DFT results

compound	symmetry	system	functional	remark	result	experiment
Sc3Ga	I4/mmm	-	OFR2	-	density of states within about 0.2 eV of the Fermi level 0.978 states/eV per atom; mean Fermi velocity 1.716 10⁵ m/s	-
RbKCaPbO4	P2/m	-	PBEsol	-	mean electron effective mass 0.33 electron masses	-
LaAt3	Cmcm	-	rev-vdW-DF2	-	lowest optical phonon at the zone centre (negative if imaginary) 34.69 cm⁻¹	-
Cu2ScYGe2	P3m1	-	SevenNet-l3i5 (machine-learned potential)	-	volume 17.9 Å³ per atom	-
ordered TiSi0.75Ge0.25	C2/m	-	optB86b-vdW	doubtful: it includes the strain energy of another functional's geometry	formation energy -0.53 eV per atom	-
LiSr2AgO4	P4/mmm	-	rVV10	-	elastic constant C13 31.29 GPa; elastic constant C33 159.5 GPa; elastic constant C44 35.52 GPa; Poisson's ratio (Hill average) 0.283; longitudinal speed of sound in a polycrystal 5.404 km/s; transverse speed of sound in a polycrystal 2.971 km/s	-
Ga7As6Bi	I-4m2	-	GFN1-xTB (tight binding)	-	volume 25.8 Å³ per atom	-
AlTiO3	R-3	-	PBEsol	-	volume 9.5 Å³ per atom	-
Au2LiNaF8	C2/m	(001) biaxial strain, ε = +1.2%	r2SCAN	without LO-TO splitting	highest zone-center phonon frequency 601 cm⁻¹	-
Ga2AlP2N	Cm	-	GW (G₀W₀@HSE06)	-	theoretical band gap 1.69 eV	-
ceria (CeO2)	Fm-3m	(111) biaxial strain, ε = +1%	r2SCAN	without LO-TO splitting	highest zone-center phonon frequency 429 cm⁻¹	unstrained CeO2 (fluorite, Fm-3m): highest zone-centre phonon 465 cm⁻¹
Sn2Cu2LaBa	P-3m1	-	HSE06	doubtful: it includes the strain energy of another functional's geometry	formation energy -0.57 eV per atom	-
PbSi3Ge4	R3m	-	BLYP	-	volume 26.3 Å³ per atom	-
Y4ScAl5	P4/mmm	-	PET-OMat-S (machine-learned potential)	-	shear modulus (Hill average) 34.49 GPa; Young's modulus (Hill average) 88.17 GPa; elastic constant C11 81.67 GPa; elastic constant C12 59.10 GPa; elastic constant C13 58.65 GPa; elastic constant C33 80.26 GPa	-
IrCu	P4mm	-	BLYP	-	volume 14.3 Å³ per atom	-
Sn2ZrO6	P-31m	-	vdW-DF3-opt1	-	volume 12.3 Å³ per atom	-
Ga2CuPd4Sc	P4/mmm	-	HSE06	-	density of states within about 0.2 eV of the Fermi level 0.333 states/eV per atom	-
Sn2Ir2Mg	P-3m1	(11-20) biaxial strain, ε = -0.75%	r2SCAN	-	lattice constant a 4.453 Å; lattice constant c 5.392 Å; density 11.50 g/cm³; mean distance to the nearest neighbour 2.671 Å; shortest distance from Sn to its first shell of neighbours 2.657 Å; longest distance from Sn to its first shell of neighbours 2.735 Å	-
Zn3Cd2MgS6	P3m1	-	LDA	-	formation energy -0.90 eV per atom	-
Pd3Mg2As	C2/m	-	r2SCAN	-	density of states within about 0.4 eV of the Fermi level 0.340 states/eV per atom; highest zone-centre vibration of the computed cell 290.5 cm⁻¹	-
LuFCl2	C2/c	at p = 8 GPa	PBEsol	without LO-TO splitting	highest zone-center phonon frequency 539 cm⁻¹	-
TiNbWAl	P4mm	-	HISS+SOC	-	density of states within about 0.2 eV of the Fermi level 0.299 states/eV per atom; mean Fermi velocity 3.909 10⁵ m/s	-
Ta2CaO6	C2/m	-	r2SCAN	-	mean electron effective mass 1.22 electron masses	-
SrRh2P2	P3221	-	r2SCAN+rVV10	doubtful: it includes the strain energy of another functional's geometry	formation energy -1.09 eV per atom	-
K2HfTeO6	Fm-3m	+2.4% uniaxial strain along [001]	r2SCAN+D3(BJ)	without LO-TO splitting	highest zone-center phonon frequency 845 cm⁻¹	-
ordered Mg0.125Zn0.875O	P3m1	(0001) biaxial strain, ε = +3%	PBEsol	-	energy relative to the unstrained cell 13.17 meV/atom; mean in-plane stress, positive in tension 5.769 GPa	-
Al2Ag2SeS3	C2	-	PBEsol	-	hole mass (harmonic mean over directions) 0.556 m_e; shear modulus (Hill average) 19.87 GPa; Young's modulus (Hill average) 54.48 GPa; highest zone-centre vibration of the computed cell 430.9 cm⁻¹; energy of mixing from AgAlSe2 and AgAlS2 in the I-42d structure 3.237 meV/atom; Poisson's ratio (Hill average) 0.371	-
H4SnP2F2	C2/m	-1% biaxial strain in the (001) plane	DD-PBE0	-	theoretical band gap 2.89 eV	-
CuAuMg2	P4/mmm	-	LDA	-	volume 15.6 Å³ per atom	-
Rh4YMg	F-43m	-	HSE12+SOC	-	theoretical band gap 0.00 eV	-
ordered In0.75Ga0.25N	I-42m	(001) biaxial strain, ε = +1%	LDA	-	theoretical band gap 0.00 eV	-
Ir3Ru3MoTi	P4mm	-	mBEEF	-	formation energy -0.37 eV per atom	-